Calculated properties

With Boltzmann equation in r²SCAN, we obtain for tetragonal AgGaSnSe4 (space group I-4) a share of the lattice thermal conductivity that is tunnelling between modes at 300 K by the Boltzmann equation in r2SCAN of 2.95 %, a ratio of the best direction's lattice thermal conductivity to the worst's at 300 K by the Boltzmann equation in r2SCAN of 1.12, a lattice thermal conductivity in its worst direction at 300 K by the Boltzmann equation in r2SCAN of 2.01 W/(m K), a mean width of the phonons, as a share of their frequency, at 300 K by the Boltzmann equation in r2SCAN of 2.21 % and a mean lattice thermal conductivity at 300 K by the Boltzmann equation in r2SCAN of 2.09 W/(m K). Calculations on fergusonite LuNbO4 (space group C2/c) with r2SCAN meta-GGA yield a lattice thermal conductivity in its best direction at 300 K by the Boltzmann equation in r2SCAN of 5.50 W/(m K). With r²SCAN+rVV10, we obtain for ferroelectric orthorhombic HfO2 a magnetic moment of 0.0 μB per atom. With Boltzmann equation in the hybrid HSE06, we obtain for MgGeO3 ilmenite a share of the lattice thermal conductivity that is tunnelling between modes at 300 K by the Boltzmann equation in HSE06 of 2.34 %, a ratio of the best direction's lattice thermal conductivity to the worst's at 300 K by the Boltzmann equation in HSE06 of 1.29, a lattice thermal conductivity in its worst direction at 300 K by the Boltzmann equation in HSE06 of 13.70 W/(m K), a mean width of the phonons, as a share of their frequency, in HSE06 at 300 K of 1.2 % and a mean lattice thermal conductivity in HSE06 at 300 K of 16.31 W/(m K). With Boltzmann equation in r²SCAN, with Y's mass set to 45, we obtain for Y4SeS5 (space group C2/m) (temperature: 300, mass of: Y, mass: 45.0) a share of the lattice thermal conductivity that is tunnelling between modes at 300 K by the Boltzmann equation in r2SCAN, with one element's mass changed of 3.89 %, a share of the heat-carrying phonons' scattering that is by four-phonon collisions at 300 K by the Boltzmann equation in r2SCAN, with one element's mass changed of 6.9 %, a free path beyond which half of the heat is carried at 300 K by the Boltzmann equation in r2SCAN, with one element's mass changed of 21.3 nm, a lattice thermal conductivity along a at 300 K by the Boltzmann equation in r2SCAN, with one element's mass changed of 4.32 W/(m K), a lattice thermal conductivity along b at 300 K by the Boltzmann equation in r2SCAN, with one element's mass changed of 8.41 W/(m K) and a lattice thermal conductivity along c at 300 K by the Boltzmann equation in r2SCAN, with one element's mass changed of 2.60 W/(m K). With r²SCAN, from the elastic constants, we obtain for tetragonal BaSnP (space group P4/nmm) a longitudinal sound speed of a polycrystal of 3.36 km/s, a shear sound speed of a polycrystal of 1.62 km/s and a Debye temperature from the elastic constants of 142 K. Calculations on kagome Fe3Sn2 (space group R-3m) with r2SCAN meta-GGA yield a volume of 16 Å³ per atom. As measured, BaTi6O13 (P-1) has a volume of 11.44 Å³/atom (diffraction). With r²SCANh, we obtain for triclinic BaTi6O13 (space group P-1) a volume of 11 Å³ per atom. Calculations on monoclinic BaY2CoO5 (space group P21/c) with r²SCAN+U yield a largest atomic moment of 2.50 μB, a magnetisation of 0.00 T and a lead of parallel spins over the best other order of -1 meV per magnetic atom. Calculations on a (11-2)-oriented surface of CF4 phase II with r²SCAN+rVV10 yield a surface energy of 0.1 J/m². With Boltzmann equation in r²SCAN, we obtain for orthorhombic HfSnO4 (space group Cmmm) a share of the lattice thermal conductivity that is tunnelling between modes in r2SCAN at 300 K of 1.01 %, a ratio of the best direction's lattice thermal conductivity to the worst's at 300 K by the Boltzmann equation in r2SCAN of 1.84, a lattice thermal conductivity in its worst direction at 300 K by the Boltzmann equation in r2SCAN of 25.41 W/(m K), a mean width of the phonons, as a share of their frequency, in r2SCAN at 300 K of 1.0 % and a mean lattice thermal conductivity at 300 K by the Boltzmann equation in r2SCAN of 33.10 W/(m K). With Boltzmann equation in r²SCAN, we obtain for tetragonal Cu2InGaTe4 (space group I-42m) (temperature: 300) a mean lattice thermal conductivity in r2SCAN at 300 K of 8.71 W/(m K), a lattice thermal conductivity in its worst direction at 300 K by the Boltzmann equation in r2SCAN of 7.47 W/(m K), a ratio of the best direction's lattice thermal conductivity to the worst's at 300 K by the Boltzmann equation in r2SCAN of 1.25, a mean width of the phonons, as a share of their frequency, in r2SCAN at 300 K of 1.2 % and a share of the lattice thermal conductivity that is tunnelling between modes at 300 K by the Boltzmann equation in r2SCAN of 1.00 %. With r²SCAN+D4, we obtain for rhombohedral Ge5Te6 (space group R-3m) a share of the heat-carrying phonons' scattering that is by four-phonon collisions at 300 K by the Boltzmann equation in r2SCAN of 11.2 % and a free path beyond which half of the heat is carried at 300 K by the Boltzmann equation in r2SCAN of 9.3 nm. With r²SCAN+rVV10, we obtain for orthorhombic MgHg2Se2S (space group Cmc21) a density of 6.38 g/cm³, an energy above competing phases of 85 meV/atom and a cohesive energy of 2.61 eV/atom. Measurements on InN (wurtzite, P63mc) find a band gap of 0.7 eV (298 K, approximate). Calculations on rock-salt InN with HSE06 hybrid DFT yield a calculated least direct gap of 1.82 eV. With HSE06 hybrid DFT, we obtain for half-Heusler TiPtSn (temperature: 300) a lattice thermal conductivity in its best direction at 300 K by the Boltzmann equation in HSE06 of 19.94 W/(m K), a mean lattice thermal conductivity with one isotope of each element at 300 K by the Boltzmann equation in HSE06 of 20.48 W/(m K), a share of the heat-carrying phonons' scattering that is by four-phonon collisions at 300 K by the Boltzmann equation in HSE06 of 4.0 %, a free path beyond which half of the heat is carried at 300 K by the Boltzmann equation in HSE06 of 138.8 nm, a lattice thermal conductivity along a at 300 K by the Boltzmann equation in HSE06 of 19.94 W/(m K) and a lattice thermal conductivity along b at 300 K by the Boltzmann equation in HSE06 of 19.94 W/(m K).